First-principles data

PET-OMAD-S+D3(BJ) (machine-learned potential) run on orthorhombic CClN (Pmmn), P = 6 GPa finished: volume = 14 Å³/atom; vs measured: CClN (Pmmn) at ambient pressure: volume = 21.63 Å³/atom (diffraction)